alpha-Ti in P63/mmc / revTPSS / volume 17 Å³ per atom; vs experiment: volume 17.66 Å³/atom (diffraction)
hexagonal VB<sub>2</sub> / DFT-PBEsol / volume 8 Å³ per atom; vs experiment: volume 7.82 Å³/atom (diffraction)
Ru<sub>2</sub>Rh in P-3m1, No. 164 / DFT-PBE / volume 14 Å³ per atom
LuPdGe in P6<sub>3</sub>mc, No. 186 / DFT-PBEsol / volume 18 Å³ per atom
Heusler ZrNi<sub>2</sub>Ga / DFT-PBEsol / volume 14 Å³ per atom; vs experiment: volume 14.21 Å³/atom (diffraction)
Zn<sub>2</sub>SeTe in P-4m2, No. 115, +3% axial strain in the [001] direction / DFT-PBEsol / volume 25 Å³ per atom
Nb3Ir in Pm-3n / DFT-PBE / volume 17 Å³ per atom; vs experiment: volume 16.89 Å³/atom (diffraction)
B2 AuZn in Pm-3m, No. 221 / PET-OMat-S (machine-learned potential) / volume 16 Å³ per atom; vs experiment: volume 15.58 Å³/atom (diffraction)
rock-salt NaBr / DFT-PBEsol / volume 26 Å³ per atom; vs experiment: volume 26.65 Å³/atom (305 K, diffraction)
TiTaVC<sub>2</sub> in R3m, No. 160 / PET-OMat-S (machine-learned potential) / volume 12 Å³ per atom
RhPtTi<sub>2</sub> in P4/mmm, No. 123 / DFT-r2SCAN / volume 15 Å³ per atom
MgHg<sub>2</sub>Te<sub>3</sub> in P3m1, No. 156 / DFT-PBEsol / volume 34 Å³ per atom
MgZn<sub>2</sub>O<sub>3</sub> in I-4m2, No. 119, under biaxial strain of +2% in the (100) plane / DFT (LDA) / volume 12 Å³ per atom
ZnSiN<sub>2</sub> in P3m1, No. 156, under biaxial strain of +1% in the (10-10) plane / DFT-PBEsol / volume 11 Å³ per atom
rock-salt HfC / DFT-r2SCAN / volume 12 Å³ per atom
GaAl<sub>2</sub>As<sub>3</sub> in Imm2, No. 44 / GFN1-xTB (tight binding) / volume 22 Å³ per atom
CdPd in P-6m2, No. 187 / DFT-PBEsol / volume 17 Å³ per atom; vs experiment: CdPd (P4/mmm): volume 16.64 Å³/atom (diffraction)
TiTaRhAl in P4mm, No. 99 / DFT-r2SCAN / volume 16 Å³ per atom
zinc-blende GaSb, at 3 gigapascals / DFT-PBEsol / volume 27 Å³ per atom
Cu3Au-type HfIr<sub>3</sub> / DFT-r2SCAN / volume 15 Å³ per atom; vs experiment: volume 15.13 Å³/atom (diffraction)
AlGaN<sub>2</sub> in P-4m2, No. 115 / DFT-PBEsol / volume 11 Å³ per atom
rock-salt PbSe / DFT (LDA) / volume 27 Å³ per atom; vs experiment: volume 28.71 Å³/atom (diffraction)
fluorite CdF2 in Fm-3m, at 9 GPa / WC / volume 12 Å³ per atom; vs experiment: CdF2 (Fm-3m) at ambient pressure: volume 13.03 Å³/atom (diffraction)
antifluorite Mg2Ge in Fm-3m, at 3 GPa / PET-OMAD-S (machine-learned potential) / volume 20 Å³ per atom
antifluorite Li<sub>2</sub>Se, at 1.5 gigapascals / PET-OMAD-S (machine-learned potential) / volume 17 Å³ per atom; vs experiment: Li2Se (Fm-3m) at ambient pressure: volume 18.05 Å³/atom (diffraction)
RbSe<sub>2</sub> in I4/mmm, No. 139 / PBE+D3 / volume 37 Å³ per atom
w-BN, under biaxial strain of -1% in the (10-10) plane / non-SCC DFTB (tight binding) / volume 6 Å³ per atom; vs experiment: unstrained BN (F-43m): volume 5.91 Å³/atom (diffraction)
cubic GaAs, at 1 gigapascals / Tersoff (force field) / volume 22 Å³ per atom; vs experiment: GaAs (F-43m) at ambient pressure: volume 22.59 Å³/atom (diffraction)
antiperovskite Sc<sub>3</sub>AlC in Pm-3m, No. 221 / DFT-PBEsol / volume 18 Å³ per atom
bcc Ta / DFT-PBEsol / volume 18 Å³ per atom; vs experiment: volume 18.01 Å³/atom (diffraction)
Zr<sub>2</sub>HfCN<sub>2</sub> in I4/mmm, No. 139 / DFT (LDA) / volume 12 Å³ per atom
alpha-GaN, under biaxial strain of +0.8% in the (11-20) plane / DFT-PBEsol / volume 11 Å³ per atom; vs experiment: unstrained GaN (P63mc): volume 11.52 Å³/atom (diffraction)